Calculated properties

VNi2Al in P4/mmm by r²SCAN -> lattice constant a 2.648 Å, lattice constant c 6.680 Å
Ga5AlSb6 in Pmm2, orthorhombic by r²SCAN -> lattice constant a 4.340 Å, lattice constant b 13.05 Å, lattice constant c 6.130 Å
Cr5Mn in C2/m by GGA-PBEsol -> lattice constant a 8.859 Å, lattice constant b 2.804 Å, lattice constant c 5.609 Å, density 7.913 g/cm³, mean distance to the nearest neighbour 2.419 Å, β of the conventional cell 108.5 °
Pt9ZnSn2 in P4/mmm, Pb substituting for Sn, 1 in 8 by r²SCAN -> lattice constant a 3.986 Å, lattice constant c 11.97 Å, mean distance from the doped site to its 12 nearest neighbours 2.884 Å, change in volume per atom 0.469 %
Ga3Al3P4As2 in Cm, Zn substituting for Ga (site 3 of 3), 1 in 9 by r²SCAN -> lattice constant a 14.57 Å, lattice constant b 3.870 Å, lattice constant c 9.359 Å, mean distance from the doped site to its 4 nearest neighbours 2.401 Å, change in volume per atom -0.169 %
Ga4Al4As5Sb3 in P3m1, Sn substituting for Ga (site 2 of 4), 1 in 12 by r²SCAN -> lattice constant a 4.157 Å, lattice constant c 27.30 Å, mean distance from the doped site to its 4 nearest neighbours 2.699 Å, change in volume per atom 1.355 %
NbMoCr4 in F-43m, W substituting for Mo, 1 in 4 by r²SCAN -> lattice constant a 6.840 Å, mean distance from the doped site to its 16 nearest neighbours 2.865 Å, change in volume per atom -0.045 %
Nb3Au2 in I4/mmm, tetragonal by r²SCAN -> lattice constant a 3.401 Å, lattice constant c 15.29 Å; vs expt.: a = 3.38, c = 15.18 Å (diffraction)
TiPdNi2Ge2 in P4mm, As substituting for Ge (next to 4 Ni, 4 Pd and 1 Ti), 1 in 8 by r²SCAN -> lattice constant a 3.670 Å, lattice constant c 6.198 Å, mean distance from the doped site to its 9 nearest neighbours 2.571 Å, change in volume per atom 0.257 %
Nb11W in Immm, orthorhombic by r²SCAN -> lattice constant a 4.643 Å, lattice constant b 9.302 Å, lattice constant c 9.898 Å, density 9.368 g/cm³, mean distance to the nearest neighbour 2.821 Å, shortest distance between two atoms 2.805 Å
In5Ga3Te8 in I4/mmm, tetragonal by r²SCAN -> lattice constant a 8.662 Å, lattice constant c 12.15 Å
MnAgCuAl in F-43m, cubic by GGA-PBEsol -> lattice constant a 6.084 Å, density 7.472 g/cm³, mean distance to the nearest neighbour 2.634 Å, mean distance from Ag to its 8 nearest neighbours 2.634 Å